{"formula": "TaMn4Mo5", "sg": "P4/mmm", "xc": "PBEsol+DMFT", "calculated band-gap energy [eV]": 0.00}
{"formula": "tetragonal La2IrIn8", "sg": "#123", "case": "uniaxial strain ∥ [110]: -1%", "xc": "r2SCAN", "unit-cell parameter a [angstrom]": 4.716, "cell parameter along the c axis [angstrom]": 12.46, "ρ [g/cm^3]": 8.325, "average nearest-neighbor distance [angstrom]": 3.069, "shortest bond length from In to its first coordination sphere [angstrom]": 2.778, "largest In–ligand distance in the first coordination shell [angstrom]": 3.388, "observed": "La2IrIn8 (P4/mmm): a = 4.703, c = 12.36 Å (powder X-ray diffraction of In-flux-grown crystals)"}
{"formula": "tetragonal Bi3S3O2", "sg": "#139", "xc": "rev-vdW-DF2", "unit-cell parameter a [angstrom]": 3.958, "cell parameter along the c axis [angstrom]": 42.56, "ρ [g/cm^3]": 7.521, "average nearest-neighbor distance [angstrom]": 2.423, "observed": "a = 3.967, c = 41.285 Å (diffraction)"}
{"formula": "monoclinic ordered GeSe0.5Te0.5", "sg": "#8", "xc": "PBEsol", "hole effective mass mh* harmonically averaged over directions [m₀]": 0.073, "G_VRH [GPa]": 32.67, "modulus of elasticity (Hill average) [GPa]": 79.26, "Poisson's ratio from the Hill-averaged bulk and shear moduli": 0.213, "vL (polycrystal) [km/s]": 3.838}
{"formula": "monoclinic Mo16AgAu", "sg": "#12", "case": "same cell size and shape as Ta16AgAu", "xc": "PBEsol", "remark": "doubtful: a control may not isolate what it is meant to, or may not be quite as described", "DOS within ~0.4 eV of EF [states/eV per atom]": 0.972}
{"formula": "monoclinic YAgSSe", "sg": "#4", "case": "at a pressure of 8 GPa", "xc": "r2SCAN", "average volume per atom [Å³/atom]": 20.9}
{"formula": "Ba3N2", "sg": "P-3m1", "xc": "HSE06", "ΔEf [eV atom⁻¹]": -0.32, "observed": "Ba3N2 (phase not stated): formation enthalpy = -90 kcal/mol (298 K)"}
{"formula": "rhombohedral ordered Sr1.5Ca2.5NiS6", "sg": "#155", "case": "biaxially strained by -1.6% in the (11-20) plane", "xc": "HSE06", "calculated smallest direct gap [eV]": 0.977}
{"formula": "trigonal ordered SnTe0.25S1.75", "sg": "#156", "xc": "LDA", "hole effective mass mh* harmonically averaged over directions [m₀]": 0.470, "G_VRH [GPa]": 22.95, "modulus of elasticity (Hill average) [GPa]": 57.19, "second-order elastic constant C11 [GPa]": 126.4, "second-order elastic constant C12 [GPa]": 34.56}
{"formula": "trigonal MgTlO6I", "sg": "#149", "xc": "PBEsol", "remark": "doubtful: two programs disagree under PBEsol", "ΔEf [eV atom⁻¹]": -1.11}
{"formula": "tetragonal Ti2Mn2Rh2AlGe", "sg": "#115", "xc": "PET-OMat-S (machine-learned potential)", "average volume per atom [Å³/atom]": 13.5}
{"formula": "Mn4Pt2Pd2CoNi3", "sg": "I4mm", "case": "on the lattice of Mn4Fe2Pd2CoNi3", "xc": "PBEsol", "net magnetic moment μ [μB/atom]": 1.43}
{"formula": "monoclinic Bi4SnTe4", "sg": "#12", "xc": "PET-OMAD-S (machine-learned potential)", "remark": "without LO-TO splitting", "highest optical phonon frequency at Γ [cm^-1]": 121}
{"formula": "rocksalt ZnO", "sg": "#225", "xc": "PBEsol", "average volume per atom [Å³/atom]": 9.7, "observed": "ZnO (P63mc): volume = 11.80 Å³/atom (diffraction)"}
{"formula": "trigonal NbMoCo8Al2", "sg": "#156", "xc": "HSE06", "DOS within ~0.4 eV of EF [states/eV per atom]": 0.365, "spin polarization near the Fermi level [%]": 1.52, "maximum local spin moment [Bohr magnetons]": 2.124}
{"formula": "Lu3Si5N9O", "sg": "Pbcm", "xc": "r2SCAN", "ΔEf [eV atom⁻¹]": -1.75}
{"formula": "tetragonal Sn3Pb", "sg": "#122", "xc": "r2SCAN", "ΔEf [eV atom⁻¹]": 0.12}
{"formula": "PtIrNi2Al4", "sg": "Pmm2", "xc": "r2SCAN", "DOS within ~0.2 eV of EF [states/eV per atom]": 0.327}
{"formula": "tetragonal Co2PtPd", "sg": "#123", "xc": "PBEsol", "net magnetic moment μ [μB/atom]": 1.11}
{"formula": "trigonal MoSeTe", "sg": "#164", "xc": "r2SCAN+D3(BJ)", "ρ [g/cm^3]": 7.340, "average nearest-neighbor distance [angstrom]": 2.625, "unit-cell parameter a [angstrom]": 3.414, "cell parameter along the c axis [angstrom]": 27.12, "shortest interatomic distance involving Mo [angstrom]": 2.552}
{"formula": "NiCoGe", "sg": "I4mm", "xc": "LDA", "DOS within ~0.2 eV of EF [states/eV per atom]": 0.804, "average band velocity magnitude at EF [10⁵ m/s]": 2.714, "maximum local spin moment [Bohr magnetons]": 0.000}
{"formula": "tetragonal Mo2RhAl", "sg": "#123", "case": "same cell size and shape as Mo2RhCo", "xc": "MACE-MPA-0 (machine-learned potential)", "second-order elastic constant C44 [GPa]": 191.1, "Poisson's ratio from the Hill-averaged bulk and shear moduli": 0.338, "vL (polycrystal) [km/s]": 7.038, "S-wave velocity of the polycrystalline material [km/s]": 3.480, "Debye temperature (elastic) [K]": 483.8}
{"formula": "tetragonal ordered BiSb2O4Br0.5Cl0.5", "sg": "#139", "xc": "WC", "calculated smallest direct gap [eV]": 1.628}
{"formula": "ZnTa2O6", "sg": "C2", "case": "+1.2% biaxial strain in the (001) plane", "xc": "r2SCAN", "hole effective mass mh* harmonically averaged over directions [m₀]": 1.947, "energy relative to the unstrained structure [meV atom⁻¹]": 2.640, "⟨σ∥⟩ (tension positive) [GPa]": 3.120}
{"formula": "orthorhombic SrNiPdGaSi", "sg": "#28", "xc": "PBEsol", "average volume per atom [Å³/atom]": 17.5}
{"formula": "ε-In2S3", "case": "uniaxial strain ∥ [0001]: +1.5%", "xc": "r2SCANh", "calculated smallest direct gap [eV]": 1.779, "observed": "unstrained In2S3 (β, I41/amd): smallest direct gap = 2.03 eV (300 K, optical)"}
{"formula": "Cs2AgBiCl6 double perovskite", "sg": "#225", "xc": "PBEsol", "ρ [g/cm^3]": 4.344, "average nearest-neighbor distance [angstrom]": 2.873, "unit-cell parameter a [angstrom]": 10.67, "average Bi-site bond length (6 nearest neighbors) [angstrom]": 2.696, "observed": "a = 10.777 Å (double perovskite)"}
{"formula": "orthorhombic Hg2AgSb", "sg": "#38", "xc": "HSE06", "calculated band-gap energy [eV]": 0.00}
{"formula": "cubic Ti3Sn", "sg": "#221", "case": "biaxially strained by -0.8% in the (001) plane", "xc": "r2SCAN", "energy relative to the unstrained structure [meV atom⁻¹]": 0.810, "⟨σ∥⟩ (tension positive) [GPa]": -0.789}
{"formula": "LiVBr4", "sg": "P2/m", "case": "spins parallel", "xc": "HSE06", "net magnetic moment μ [μB/atom]": 0.33}
{"formula": "triclinic Cu2HgSnSe2Te2", "sg": "#1", "case": "67% unlike-species pairs, P1 ordering", "xc": "PBEsol", "energy difference ΔE with respect to the C2 ordered configuration [meV atom⁻¹]": 3.762}
{"formula": "orthorhombic TaGe2", "sg": "#62", "xc": "SOGGA", "remark": "doubtful: it includes the strain energy of another functional's geometry", "ΔEf [eV atom⁻¹]": -0.29}